DFT results

Calculations on the RuCd3Hg8Te12 (010) surface in P1 with r2SCAN+rVV10 yield a surface energy of 0.30 J/m². Calculations on Ga2TeSe2 in Cc with r2SCAN+rVV10 yield an energy of formation of -0.56 eV per atom. With DFT (r2SCAN), we obtain for Cu3Mn in Pm-3m a mean energy of a set of vacancies of 1.16 eV. Calculations on Pb7Ca in Fm-3m with DFT (r2SCAN) yield a theoretical band gap of 0.00 eV. With DFT (r2SCAN), we obtain for the Ga2Ba3O6 (001) surface in I4/mmm an ionization potential of 3.68 eV. With DFT (r2SCAN), we obtain for AlCo2B2 in Cmmm an energy of formation of -0.26 eV per atom. With r2SCAN+rVV10, we obtain for BaSe3 in P-42_1m a shear modulus of 23 GPa and a Young's modulus of 58 GPa. With DFT (r2SCAN), we obtain for Ni3CoSi8 in Pm-3m a density of 4.98 g/cm³, an energy above competing phases of -18 meV/atom, a cohesive energy of 5.07 eV/atom and a states at Fermi level of 0.14 per eV per atom. With a hybrid's calculation of manganese's light (HSE06 ΔSCF on r2SCAN+U's structure, scaled to measurement), we obtain for ZnSO4 in I-4 an energy of Mn²⁺'s emission of 2.25 eV. With DFT (r2SCAN), we obtain for Co6Zn2CN in P4/mmm an energy of formation of 0.03 eV per atom. Calculations on the neutral point defect v_O in eulytine (Bi4Si3O12) with DFT (r2SCAN) yield a change of the net moment by a vacancy of 0.00 μB. Calculations on CuYBaTe3 in Cmcm with hybrid DFT (HSE06) yield a theoretical band gap of 1.18 eV. With DFT (r2SCAN), we obtain for the (20-21) surface of NiAs-type MnSb in P63/mmc a work function of 4.36 eV. With DFT (r2SCAN), we obtain for Pd5Fe4 in I4/mmm a density of 10.02 g/cm³, an energy above competing phases of 44 meV/atom, a cohesive energy of 4.44 eV/atom and a states at Fermi level of 0.89 per eV per atom. With r2SCAN+rVV10, we obtain for AlNi6Sc12 in Im-3 (remark: the magnetic order is undecided) a largest atomic moment of 0.06 μB, a magnetisation of 0.07 T, a size of the spin polarisation at Fermi level of 23 % and a lead of parallel spins over the best other order of 3 meV per magnetic atom. With DFT (r2SCAN), we obtain for the (0001) surface of ScMgB in P-3m1 a work function of 3.96 eV. With DFT (r2SCAN), we obtain for the point defect Se_i in V2TiC2 in Immm a binding energy of one added Se atom of -0.98 eV, a volume that one added Se atom takes up of 14.5 Å³ and a change of the cell's net moment with one Se atom added of 0.00 μB. Calculations on TmRbBr4 in C2/c with r2SCAN+rVV10 yield a volume of 36.1 Å³ per atom. Calculations on Hf4C3N in R-3m with DFT (PBEsol) yield a density of 13.16 g/cm³, an energy above competing phases of 9 meV/atom and a states at Fermi level of 0.15 per eV per atom. With DFT (r2SCAN), we obtain for rock-salt GeSe in Fm-3m an energy of formation of -0.14 eV per atom. In the lab, GeSe (Pnma) shows a formation enthalpy of -0.26066 eV/atom (298.15 K). With DFT (r2SCAN), we obtain for BaSi7P10 in P1 a volume of 20.6 Å³ per atom. With a search for hops corrected in HSE06 (with a learned potential, which alone relaxed some or all structures), we obtain for Gd4CaO7 in P-1 a migration barrier for interstitial Cu along the easiest path, by HSE06 of 0.779 eV. Calculations on B20 RuGe with DFT (r2SCAN) yield a net moment of 0.00 μB per atom. Calculations on NdB in Cmcm with vdW-DF3-opt2 yield a volume of 20.1 Å³ per atom. Calculations on GdAsO4 in I4_1/a with DFT (r2SCAN) yield a shear modulus of 71 GPa and a Young's modulus of 184 GPa. Calculations on Ga3Y6O2 in I4/mmm with r2SCAN+rVV10 yield a bulk modulus of 80 GPa. Calculations on the Al2GaMn (112) surface in I4/mmm with DFT (r2SCAN) yield a surface energy of 0.88 J/m². With band alignment (HSE06, as a correction to r2SCAN+rVV10), we obtain for the SnPb4TeS4 (10-110) surface in R3m (against: TiO2) a barrier for electrons from rutile TiO2 by HSE06 at the most stable face of 1.36 eV, a barrier for holes from rutile TiO2 by HSE06 of -4.30 eV and a limiting barrier from rutile TiO2 by HSE06 of -4.30 eV. Calculations on BaMg2O3 in Immm with G0W0 with the Bethe-Salpeter equation (from r2SCAN) yield an energy of the lowest direct exciton by G0W0 and the Bethe-Salpeter equation of 5.28 eV and a theoretical binding energy of the exciton that the optical gap counts of 0.57 eV. With DFT (r2SCAN), we obtain for the (100) surface of V2FeSi in Ama2 a work function of 3.80 eV. With DFT (r2SCAN), we obtain for the CoFe4 (100) surface in I4/m a surface energy of 2.67 J/m². With DFT (r2SCAN), we obtain for the (100) surface of Ti5GaSb2 in I4/mcm a surface energy of 1.57 J/m².